In experiments on MgZnO2 (alloy, P63mc), the band gap is 4.5 eV (film). Calculations on tetragonal MgZnO₂ (P4/mmm) (+3% uniaxial strain along [110], other dimensions held) with HSE06@PBE yield a calculated energy band gap of 3.23 eV.

Calculations on rhombohedral SnP₃ (R3̄m) (at 4 GPa) with WC yield a density of states N(E) averaged over approximately E_F ± 0.2 eV of 0.234 states/eV per atom.

Calculations on trigonal WMoS₃Se (P3m1) (-4.5% uniaxial strain along [0001]) with PBE+D3(BJ) yield a softest optical mode frequency at q = 0 (negative if unstable) of 44.20 1/cm.

When GaN (P63mc) is measured, the bulk modulus is 210 GPa (isotropic average of measured elastic constants). With DFT (r2SCAN), we obtain for hexagonal GaN a bulk modulus K of 197 GPa.

With vdW-DF2, we obtain for tetragonal Co₂SiGe (P4/mmm) (-2% uniaxial strain along [110]) a net spin moment of 0.29 μ_B/atom.

With DFT-PBE, we obtain for monoclinic InB₄P₅ (Cm) a calculated density of 3.725 g/cc, a ⟨d_NN⟩ of 2.033 Å, a unit-cell parameter a of 11.25 Å, a b of 3.351 Å, a c-axis length of 8.403 Å and an angle between the a and c axes of the conventional cell of 118.3 deg.

In experiments on GeS (Pnma), the volume is 20.48 Å³/atom (diffraction). Calculations on cubic GeS (Fm3̄m) with r2SCAN+rVV10 yield a mean atomic volume of 19.4 Å³/atom.

In experiments on GaP (F-43m), the volume is 20.24 Å³/atom (diffraction). With PW91, we obtain for 2H-GaP a mean atomic volume of 21.2 Å³/atom.

When Pd3Fe (Pm-3m) is measured, the ordered moment is 3 μB (Cu3Au (L1_2) type, ordered, for Fe, extrapolated to 0 K, neutron diffraction and magnetization). Calculations on L12 Pd3Fe (Pm-3m) with PW91 yield a density of states N(E) averaged over approximately E_F ± 0.2 eV of 0.838 states/eV per atom, a spin polarisation near the Fermi level of -47.33 % and a maximum atom-resolved spin moment of 3.223 Bohr magnetons.

Calculations on rhombohedral In₃AlAs₄ (R3m) (-2.4% biaxial strain in the (0001) plane) with DFT-PBEsol yield a strain energy per atom of 12.50 meV/atom and a mean in-plane normal stress in the tension-positive convention of -3.182 GPa.

Calculations on In7P5As2 (Imm2) (Imm2 order with 43% unlike pairs) with HSE06+D3(BJ) yield a calculated energy band gap of 1.12 eV.

Calculations on hexagonal Hf₃Si₃N₈ (P6̄) with DFT (r2SCAN) yield a mean atomic volume of 13.4 Å³/atom.

With SCAN, we obtain for a sheet of ZnAl2S4 an ionization potential (IP) of 5.29 eV.

As measured, unstrained BaTiO3 (Pm-3m) has a band gap of 3.41 eV (thermal gap from high-temperature equilibrium conductivity (above 600 C), conductivity minimum vs PO2). Calculations on cubic BaTiO3 (Pm-3m) (-3.6% uniaxial strain along [110], other dimensions held) with HSE03 yield a calculated energy band gap of 2.89 eV.

Calculations on rhombohedral SrZrN₂ (R3̄m) (-2.4% biaxial strain in the (0001) plane) with DFT-PBE yield a strain energy per atom of 20.02 meV/atom and a mean in-plane normal stress in the tension-positive convention of -9.351 GPa.

Calculations on trigonal FePtNi (P3m1) (-1.5% biaxial strain in the (0001) plane, other dimensions held) with DFT-PBE yield a density of states N(E) averaged over approximately E_F ± 0.2 eV of 0.840 states/eV per atom, a ⟨v_F⟩ of 4.135 10⁵ m/s, a spin polarisation near the Fermi level of -57.41 %, a maximum atom-resolved spin moment of 2.783 Bohr magnetons, a strain energy per atom of 9.584 meV/atom and a mean in-plane normal stress in the tension-positive convention of -8.138 GPa.

Experimentally, MnTe (P63/mmc) has an ordered moment of 4.62 μB (for Mn, at 2 K, by neutron diffraction, on a single crystal). With DFT-PBE, we obtain for alpha-MnTe (P63/mmc) (spins alternating (0001) planes) a density of states N(E) averaged over approximately E_F ± 0.4 eV of 0.282 states/eV per atom, a maximum atom-resolved spin moment of 3.986 Bohr magnetons and an E − E_FM (FM-initialized reference) of -148.8 meV per Mn atom.

With rVV10, we obtain for trigonal WTi₃Se₄Te₄ (P3m1) (on the lattice of WMo3Se4Te4) a density of states N(E) averaged over approximately E_F ± 0.4 eV of 0.651 states/eV per atom.

In experiments on Be2Fe (P63/mmc), the saturation moment per atom is 0.65 μB (magnetization). Calculations on C14 Be₂Fe with PW91 yield a net spin moment of 0.57 μ_B/atom.

With DFT-PBE, we obtain for cubic PdAuAgIn (F4̄3m) (+1.5% biaxial strain in the (111) plane) a density of states N(E) averaged over approximately E_F ± 0.2 eV of 0.312 states/eV per atom and a ⟨v_F⟩ of 11.87 10⁵ m/s.

With DFT (r2SCAN), we obtain for monoclinic In₅AlAs₆ (Cm) (+3% uniaxial strain along [100]) a longest In bond length in the first coordination shell of 2.697 Å and an average transverse strain of -0.757 %.

Calculations on orthorhombic Cd₄S₂SeTe (Pmmm) with DFT-PBEsol yield a formation energy per atom of -0.40 eV/atom.

With DFT (r2SCAN), we obtain for ZrSnGeSi3N8 (R3m) (-1.2% uniaxial strain along [0001]) a calculated smallest direct gap of 1.505 eV.

With MACE-MPA-0+D3(BJ) (machine-learned potential), we obtain for InGa3Se2S2 (P3m1) (-1.5% uniaxial strain along [1-100]) (remark: without LO-TO splitting) a highest optical phonon frequency at Γ of 315 1/cm.

With DFT (LDA), we obtain for tetragonal W₂RuAl₅ (P4/mmm) a density of states N(E) averaged over approximately E_F ± 0.2 eV of 0.565 states/eV per atom.

Calculations on hexagonal W₃VS₈ (P6̄m2) with PET-OMat-S (machine-learned potential) (remark: doubtful: it includes the strain energy of another functional's geometry) yield a formation energy per atom of -0.81 eV/atom.

Calculations on Cs2AgInCl6 double perovskite (Fm-3m) with HSE06@PBE yield a calculated energy band gap of 2.38 eV.

Calculations on L11 NiCu (R-3m) with DFT (r2SCAN) (remark: doubtful) yield a net spin moment of 0.13 μ_B/atom.

Calculations on Mg6SiO8 (P63mc) with DFT-PBEsol yield a calculated density of 2.411 g/cc, a ⟨d_NN⟩ of 1.830 Å, a unit-cell parameter a of 6.740 Å, a c-axis length of 10.57 Å and a ⟨d⟩ from the Mg site to its 2 NNs of 1.967 Å.

With RPBE, we obtain for orthorhombic WMoSi₄ (Cmmm) (remark: doubtful) a density of states N(E) averaged over approximately E_F ± 0.2 eV of 0.087 states/eV per atom.

With DFT (r2SCAN), we obtain for a nanosheet of VS₂ (+1.6% biaxial strain in its plane) (remark: doubtful: a missing or small moment may come from starting with too little spin, or none) a calculated energy band gap of 0.00 eV.

Calculations on trigonal IrCo₂Ag (P3m1) with DFT (r2SCAN) yield a density of states N(E) averaged over approximately E_F ± 0.2 eV of 0.730 states/eV per atom, a ⟨v_F⟩ of 3.718 10⁵ m/s, a spin polarisation near the Fermi level of -42.66 % and a maximum atom-resolved spin moment of 2.039 Bohr magnetons.